First-principles data

Pt2PdI6 (space group P-1), nonmagnetic calculation / r²SCAN+rVV10 / volumetric mass density 7.20 g/cm3 / cohesive energy (E_coh) 2.99 eV atom⁻¹
Ir3Fe (space group Cmmm) / DFT-r2SCAN / volumetric mass density 19.00 g/cm3 / energy relative to the most stable decomposition products 7 meV/atom / cohesive energy (E_coh) 6.62 eV atom⁻¹ / DOS at the Fermi level 0.80 per eV per atom; vs lab value: Ir3Fe (chengdeite, Pm-3m): density = 19.3 g/cm³ (X-ray density)
K2HfIrO6 (space group Fmmm) / DFT-r2SCAN / volumetric mass density 6.56 g/cm3 / energy relative to the most stable decomposition products 101 meV/atom / cohesive energy (E_coh) 5.20 eV atom⁻¹
Mg5N2S2 (space group Ima2) / DFT-r2SCAN / volumetric mass density 2.55 g/cm3 / energy relative to the most stable decomposition products 103 meV/atom / cohesive energy (E_coh) 3.83 eV atom⁻¹
NaC6 (space group P63/mmc) / DFT-r2SCAN / volumetric mass density 2.16 g/cm3 / energy relative to the most stable decomposition products 14 meV/atom / cohesive energy (E_coh) 6.67 eV atom⁻¹ / DOS at the Fermi level 0.23 per eV per atom
CrPdRbF6 (space group P42/mmc) / r²SCAN+U / volumetric mass density 4.31 g/cm3
FeO(OH) (space group Fdd2) / r²SCAN+U / volumetric mass density 4.47 g/cm3; vs lab value: FeO(OH) (goethite (α), Pnma): density = 4.3 g/cm³ (natural mineral)
AlGdCaO4 (space group C2/m) / DFT-PBE / volumetric mass density 5.84 g/cm3 / cohesive energy (E_coh) 6.23 eV atom⁻¹
Os4ThCaP4 (space group P4/mmm) / DFT-r2SCAN / volumetric mass density 11.56 g/cm3 / energy relative to the most stable decomposition products 68 meV/atom / cohesive energy (E_coh) 6.17 eV atom⁻¹ / DOS at the Fermi level 0.33 per eV per atom
c-BP / DFT-r2SCAN / volumetric mass density 2.97 g/cm3 / energy relative to the most stable decomposition products -294 meV/atom / cohesive energy (E_coh) 5.27 eV atom⁻¹; vs lab value: density = 2.94 g/cm³ (zincblende), cohesive energy = 5.14 eV per atom (with the zero-point energy taken out)
Sc2Sn3I8Br4 (space group P2) / r²SCAN+rVV10 / volumetric mass density 4.51 g/cm3 / energy relative to the most stable decomposition products 50 meV/atom / cohesive energy (E_coh) 3.20 eV atom⁻¹
beta-Zr (space group Im-3m) / DFT-r2SCAN / volumetric mass density 6.61 g/cm3 / energy relative to the most stable decomposition products 131 meV/atom / cohesive energy (E_coh) 5.56 eV atom⁻¹ / DOS at the Fermi level 1.69 per eV per atom; vs lab value: density = 6.44 g/cm³ (β, bcc, high-temperature phase); Zr (P63/mmc): cohesive energy = 6.316 eV per atom (sublimation energy)
Mn7La2O10 (space group I-4m2) / r²SCAN+U / volumetric mass density 5.17 g/cm3 / energy relative to the most stable decomposition products 37 meV/atom
GaSBr (space group P3m1) / r²SCAN+rVV10 / volumetric mass density 4.05 g/cm3 / energy relative to the most stable decomposition products 18 meV/atom / cohesive energy (E_coh) 3.39 eV atom⁻¹
ordered Cs0.8Na0.2Au (space group Amm2) / DFT-r2SCAN / volumetric mass density 7.08 g/cm3 / energy relative to the most stable decomposition products 68 meV/atom / cohesive energy (E_coh) 2.38 eV atom⁻¹
NbNiIr (space group Pmmn) / DFT-r2SCAN / volumetric mass density 13.38 g/cm3 / cohesive energy (E_coh) 6.40 eV atom⁻¹ / DOS at the Fermi level 0.757 per eV per atom